First-principles data

Formula & Symmetry & Case & Functional & Remark & Calculated band-gap energy [eV] & experimental value \\
\hline
lanthanum bromide (LaBr3) & Cmcm & - & HSE06+D3(BJ) & - & 3.7 & LaBr3 (P63/m): band gap = 5.9 eV \\
Al3PAsSb & P3m1 & - & r2SCAN+SOC & - & 0.6 & - \\
Al3NAs2 & I-4m2 & -1.5% uniaxial deformation along [110] & M06-SX & - & 1.1 & - \\
SrAlGaSe4 & Ama2 & constrained to the BaAlGaSe4 lattice & GGA-PBEsol & - & 2.4 & - \\
SnGeO4 & I-4m2 & at 15 GPa & DSH & - & 5.3 & - \\
InBiSb2Se2Te4 & Pm & - & LDA & doubtful: the gap is so narrow that the bands may be crossed or inverted & 0.1 & - \\
PdPt3Ag4 & C222 & - & GGA-PBEsol & - & 0.0 & - \\
Ba2ZnIn & P4/mmm & - & r²SCAN & - & 0.0 & - \\
RbKCaSnO4 & P2/m & -1.5% biaxial strain in the (001) plane & HSE & - & 3.9 & - \\
α-tin monosulfide & Pnma & -2.25% uniaxial deformation along [010] & SCAN+rVV10 & - & 0.8 & unstrained SnS (Pnma): band gap = 1.1 eV \\
BaCaS2 & R-3m & - & DD-r2SCANH & - & 3.8 & - \\
LiTiRhPb & F-43m & at 10 GPa & PBEsol+DMFT & - & 1.0 & - \\